Calculated properties

- Ta (Im-3m): vdW-DF3-opt2 mean atomic volume 17.9 Å³ per atom; vs lab value: volume = 18.01 Å³/atom (diffraction)
- Sn4AuPd2 (#166): DFT-PBEsol mean atomic volume 21.6 Å³ per atom
- Sn2CaS3 (#139): r²SCAN+SOC mean atomic volume 24.2 Å³ per atom
- Ca2ZnNBi (#123): PET-OMAD-S (machine-learned potential) mean atomic volume 19.9 Å³ per atom
- Ag2HgSnS2Te2 (Fmm2): PET-OMAD-S (machine-learned potential) mean atomic volume 28.2 Å³ per atom
- AlGa3Co4 (#123): DFT-PBEsol mean atomic volume 11.4 Å³ per atom
- Na2Nb2Se3Te (Cm): SevenNet-l3i5 (machine-learned potential) mean atomic volume 22.2 Å³ per atom
- VNbO5 (#11): MACE-MPA-0 (machine-learned potential) mean atomic volume 13.9 Å³ per atom
- Ga6Ti5Hf (#71): DFT-r2SCAN mean atomic volume 15.9 Å³ per atom
- Ag3CuCs4O4 (#42): DFT-r2SCAN mean atomic volume 26.5 Å³ per atom
- Ag8TiZr (#12): SevenNet-l3i5 (machine-learned potential) mean atomic volume 18.2 Å³ per atom
- SnGe3 (Cmcm): DFT-PBEsol mean atomic volume 25.7 Å³ per atom
- lithium bisulfide (LiSH) (#40): AM05 mean atomic volume 16.1 Å³ per atom; vs lab value: volume = 15.90 Å³/atom (diffraction)
- AgBS2 (#4): PET-OMat-S (machine-learned potential) mean atomic volume 19.6 Å³ per atom
- tricalcium dinitride (Ca3N2) (#12): r²SCAN+D4 mean atomic volume 17.0 Å³ per atom
- Ir4Ta2ScYSb2P2 (#6): DFT-r2SCAN mean atomic volume 19.5 Å³ per atom
- AuCuLaGe2 (#119): SevenNet-0 (machine-learned potential) mean atomic volume 19.9 Å³ per atom
- Cs2NaLaBr4Cl2 (I4/mmm): DFT-PBEsol mean atomic volume 36.0 Å³ per atom
- InAl3Sr4 (#6): PET-OMat-S (machine-learned potential) mean atomic volume 38.1 Å³ per atom
- Hg2Zn3Se2Te3 (#44): DFT-PBEsol mean atomic volume 27.9 Å³ per atom
- In (P4132): r²SCAN+rVV10 mean atomic volume 26.4 Å³ per atom; vs lab value: In (I4/mmm): volume = 26.14 Å³/atom (diffraction)
- AlP3 (R-3m): DFT-PBEsol mean atomic volume 16.5 Å³ per atom
- Co5RhMoW (#38): PET-OMat-S (machine-learned potential) mean atomic volume 12.0 Å³ per atom
- magnesium thioaluminate (MgAl2S4) (#121): DFT-HSE06 mean atomic volume 21.9 Å³ per atom; vs lab value: MgAl2S4 (Pnma): volume = 19.10 Å³/atom (diffraction)
- Pb3SrGe2Se8 (#5): PET-OMAD-S (machine-learned potential) mean atomic volume 27.5 Å³ per atom
- GaIn2Sb3 (#115): r²SCAN+rVV10 mean atomic volume 32.5 Å³ per atom
- PtSbAs (#14): DFT-PBEsol mean atomic volume 20.9 Å³ per atom
- Mo2Ti2NbS10 (#8): r²SCAN+D3(BJ) mean atomic volume 18.5 Å³ per atom
- Au6Ag2In (C2/m): DFT-r2SCAN mean atomic volume 17.9 Å³ per atom
- AgTiHfHg (#35): DFT-r2SCAN mean atomic volume 19.2 Å³ per atom
- Sn2Ti3Hf (#38): PET-OMAD-S (machine-learned potential) mean atomic volume 18.7 Å³ per atom
- BiSnAg (#166): DFT-PBEsol mean atomic volume 28.0 Å³ per atom